| compound | symmetry | system | functional | calculated direct band gap [eV] | observed |
|---|---|---|---|---|---|
| SrHI3O9 | P21/c, #14 | - | optB88-vdW | 3.03 | - |
| Bi2Hg3S2Cl8 | C2/m | on the r2SCAN+rVV10 structure | HLE17 | 3.55 | optical gap = 3.26 eV (at an unstated temperature, by optical measurement) |
| wurtzite gallium nitride | - | - | RPBE | 1.61 | band gap = 3.4 eV (hexagonal) |
| yttrium molybdenum oxide (Y2Mo4O15) | P21/c, #14 | r2SCAN-optimized structure | an optimally tuned hybrid with spin-orbit coupling | 5.79 | - |